First-principles data

Formula & Symmetry & System & experiment & Method & Remark & Result \\
\hline
NbWMoSi6 & Fmm2, No. 42 & neutral vacancy on the Si sublattice (VSi) (next to 1 Mo, 1 Nb, 5 Si and 3 W), periodic cell with 27 atoms & - & rev-vdW-DF2 & - & D(E) averaged from about 0.4 eV below to about 0.4 eV above E_F 0.383 states/eV per atom \\
edgarbaileyite (Hg6Si2O7) & - & substitutional Bi impurity at the Si site (BiSi), 1 in every 4 substituted & - & SevenNet-0 (machine-learned potential) & - & energy of substitution 6.38 eV \\
ordered BiSbTe0.5Se2.5 & Pm, No. 6 & - & - & PBE+D3(BJ) & - & energy of mixing ΔE_mix (reference states: BiSbTe3 and BiSbSe3, both in space group R3m) -7.415 meV per atom \\
ZnV2O6 & C2, No. 5 & - & - & PBE & - & a 10.23 angstrom; lattice constant b 3.656 angstrom; unit-cell parameter c 6.885 angstrom \\
ordered HfS1.5Se0.5 & - & 2D sheet & - & PBEsol & - & ionisation energy 5.93 eV \\
ScPt3 & - & (111) thin film, ca. 9 Å thick, outermost scandium exchanged for lanthanum & - & PBE & - & D(E) averaged from about 0.2 eV below to about 0.2 eV above E_F 0.896 states/eV per atom \\
NiFe & R-3m & - & NiFe (alloy, Fm-3m): saturation moment per atom 1.64 μB (magnetic induction) & PBEsol & - & net spin moment 1.57 Bohr magnetons per atom \\
PtPdGeSi & P21/m & - & - & SevenNet-0 (machine-learned potential) & - & cell volume per atom 16.0 Å3/atom \\
IrRhNiAl3 & P4mm, No. 99 & - & - & PBE & - & a 2.979 angstrom; unit-cell parameter c 8.890 angstrom; ρ 9.152 g/cm^3; mean nearest-neighbour distance 2.561 angstrom; shortest interatomic contact 2.521 angstrom \\
ordered Zr0.5Ti0.5Si2 (010) surface & Amm2, No. 38 & 7.2 Å thin film & - & LDA & doubtful: it includes the strain energy of another functional's geometry & surface energy σ 2.32 J/m^2 \\
α-GeSe & - & 2D sheet, 1-layer slab & GeSe (orthorhombic layered, Pnma): ionisation energy 5.48 eV (XPS) & PBE & - & ionisation energy 4.46 eV \\
InGa2AlO6 & R3 & Cd substituting for Al, 1 in 4 & - & r2SCAN & - & energy of substitution 7.62 eV \\
ZnAl2O4 spinel & Fd-3m, No. 227 & - & - & PBEsol & - & computed maximum bandgap in the neighbourhood of the Fermi energy 3.925 eV; computed energy separation between the highest filled and lowest empty states 3.925 eV \\
W3MoS2Se6 & P3m1 & Sb substituting for Se (site 6 of 6), 5.56% Sb & - & LDA & doubtful & net μ_spin per cell 0.097 Bohr magnetons; largest on-site spin moment 0.014 Bohr magnetons \\
CuPt-ordered In0.5Ga0.5P & - & - & - & PET-OMat-S (machine-learned potential) & - & cell volume per atom 23.6 Å3/atom \\
O3-type NaCrO2 & - & substitutional S impurity at the O site (SO), 1 in every 14 substituted & - & SCAN & not the ground state & computed maximum bandgap in the neighbourhood of the Fermi energy 2.516 eV; computed energy separation between the highest filled and lowest empty states 2.516 eV \\